Calculated properties

According to r2SCAN+rVV10, a (001)-oriented orthorhombic Co5 Ga6 Mn1 surface (Immm) (12.0 Å thick) (remark: doubtful: it includes the strain energy of another functional's geometry) has an E_surf of 1.68 J/m2.

According to HSE06 hybrid DFT, the point defect P_S (next to 1 Ti and 2 Zr) in a sheet of ordered Zr0.75Ti0.25S2 (1/24 substitution) (remark: doubtful: it includes the strain energy of another functional's geometry) has a substitutional energy of 3.03 eV.

According to GGA-PBEsol, cubic B1 Ca2 Rh6 (Fm-3m) has a bulk modulus B0 of 172 GPa.

According to EAM (force field), tetragonal Co2 Cu1 Ni1 (I-4m2) has a bulk modulus B0 of 166 GPa.

At the vdW-DF-C09 level, a (10-10)-oriented trigonal Ag2 Ir1 Y3 surface (P-3m1) (4.3 Å thick) shows a work function φ of 2.64 eV.

At the DFT-LDA level, the (110) surface of Sc4GeTe4 (C2/m) (15.1 Å film) shows an EA of 4.53 eV.

At the HSE06 hybrid DFT level, ζ-niobium pentoxide shows a calculated max. energy gap near EF of 4.069 eV and a calculated HOMO-LUMO energy gap ΔEHL of 4.069 eV. Experiment gives Nb2O5 (amorphous) a band gap of 3.4 eV.

According to HSE06+D3, monoclinic In1 S2 Se1 Y1 (Cm) has an average distance from S to the nearest atom of 2.466 Å.

According to r2SCAN+D3(BJ), monoclinic Br2 Cl1 In1 (C2) has a cell volume per atom of 29.9 Å3/atom.

According to r2SCAN+rVV10, a 2D sheet of monoclinic ordered Sn0.5Ge0.5S0.5Se0.5 (P2_1/m) (layer count 1) has a cleavage energy of 0.45 J/m2.

At the r2SCAN meta-GGA level, a (111)-oriented cubic Ir3 W1 surface (Pm-3m) (8.9 Å thick) shows a work function φ of 5.39 eV.

According to r2SCAN meta-GGA, the (110) surface of Ag4CuIn (P4/mmm) (8.4 Å film) has a work function φ of 4.28 eV.

According to r2SCAN+D3(BJ), the point defect I_Te (next to 1 Mo and 2 Ta) in triclinic Mo3 Se6 Ta1 Te2 (P1) (1/4 substitution) has a lattice parameter a of 3.399 Å, a b lattice parameter of 5.876 Å, a unit cell dimension c of 13.69 Å, a mean dopant-site bond length (CN = 3) of 2.779 Å and a relative variation of the volume per atom of -0.038 %.

According to GGA-PBEsol, Cu substituting for Si in PtGaSi (F-43m) (1 in 8) has a near-Fermi-level density of states (DOS, window half-width ≈ 0.4 eV) of 0.391 states/eV per atom.

At the sX-LDA level, cubic Rh1 S1 Sb1 (P2_13) shows a calculated minimum direct band gap of 1.613 eV.

According to r2SCAN meta-GGA, tetragonal As2 Ca1 Co2 (P4/nmm) has a near-Fermi-level density of states (DOS, window half-width ≈ 0.2 eV) of 0.532 states/eV per atom, a DOS spin polarization near EF of -3.98 % and a largest atomic spin magnetic moment of 0.821 μ_B. As measured, As2 Ca1 Co2 (I4/mmm) has an ordered moment of 0.37 μB (for Co, 10 K, saturation magnetisation).

At the HSEsol level, the (110) surface of Sc3RuPt2 (P4/mmm) (4.6 Å film) (remark: doubtful) shows a near-Fermi-level density of states (DOS, window half-width ≈ 0.2 eV) of 0.541 states/eV per atom.

According to HSE06 hybrid DFT, a (11-20)-oriented hexagonal strontium telluride surface (P6_3/mmc) (11.5 Å thick) has a mean nearest-neighbour (NN) spacing of 3.263 Å, a film thickness (nucleus to nucleus) of 9.343 Å and a shortest interatomic contact of 3.206 Å.

At the DD-RSH-CAM level, rutile tin dioxide (P4_2/mnm) shows a calculated max. energy gap near EF of 4.399 eV and a calculated HOMO-LUMO energy gap ΔEHL of 4.399 eV. When it is measured, the band gap is 3.7 eV (rutile).

According to GGA-PBEsol, the point defect Hg_Zn (site 1 of 3) in tetragonal Sr1 Zn11 (I4_1/amd) (1/22 substitution) has a near-Fermi-level density of states (DOS, window half-width ≈ 0.4 eV) of 0.196 states/eV per atom.

According to HSE12s, a (110)-oriented tetragonal Fe1 Ni3 surface (P4/mmm) (3.5 Å thick) has a calculated bandgap of 0.00 eV.

At the HISS level, a (11-20)-oriented trigonal Mg5 P4 Sr1 surface (P-3m1) (8.4 Å thick) shows an EA of 2.58 eV.

According to r2SCAN meta-GGA, the point defect Mg_Zn in rhombohedral Ag3 Al6 Zn2 (R-3m) (1/8 substitution) has a substitutional energy of -0.07 eV.

At the GGA-PBEsol level, the point defect H_i⁰ in tetragonal lithium hexafluoroplatinate(IV) (P4_2/mnm) (36-atom supercell, referenced to the pure elements) shows a defect formation enthalpy ΔHf of 0.48 eV.